Simulation summary

r²SCAN gives Ir3 Lu5 in P6₃/mcm a density of 13.97 g/cm3, an energy above the lowest-energy combination of other phases of 39 meV atom⁻¹, an E_coh of 6.27 eV atom⁻¹ and a density of states at the Fermi level of 0.45 per eV per atom.

Experiment gives LaI2 (I4/mmm) a volume of 35.81 Å³/atom (diffraction). r²SCAN+rVV10 gives lanthanum diiodide in C2/m a cell volume per atom of 41.2 Å^3/atom.

r²SCAN+rVV10 predicts that LaPt in P-6m2 has a magnetic moment per atom of 0.00 Bohr magnetons per atom.

In the lab, As1 Ce1 Rh1 (Pnma) shows a volume of 19.92 Å³/atom (diffraction). r²SCAN+rVV10 gives As1 Ce1 Rh1 in Pnma a cell volume per atom of 19.9 Å^3/atom.

r²SCAN predicts that Al5 Co3 Fe2 in R-3m has a formation energy of -0.38 eV atom⁻¹.

Experiment gives CdIn2Se4 (I-4) a band gap of 1.3 eV (β, indirect, absorption edge). r²SCAN+rVV10 predicts that defect chalcopyrite cadmium indium selenide has a calculated E_gap of 1.40 eV.

r²SCAN+rVV10 gives C3 Cs1 Fe1 N3 in Fm-3m a formation energy of -0.20 eV atom⁻¹.

r²SCAN predicts that a (107)-oriented surface of As1 Hf1 Th1 in I4/mmm has a surface formation energy of 1.44 J m⁻².

PBE gives a (111)-oriented surface of protactinium pentoxide in C2/c a surface formation energy of 0.59 J m⁻².

HSE (25% exact exchange in Si, 33% in Ge) defect energies with mass action predicts that Ge, doped with 10^20.18 cm⁻³ Ga, grown at 600 °C (remark: an upper limit) has a log10 of the compensating charge concentration in cm⁻³ of 12.

PBE predicts that TiC electrode on a HfO₂/SiO₂ bilayer (2.1 nm/0.7 nm) with 3 oxygen-plane and 4 contact-plane vacancies has a W_sep of 8.67 J m⁻².

r²SCAN+rVV10 gives Cs1 P2 Ru2 in P4/mmm a density of 6.05 g/cm3, an energy above the lowest-energy combination of other phases of 484 meV atom⁻¹, an E_coh of 4.50 eV atom⁻¹ and a density of states at the Fermi level of 0.73 per eV per atom.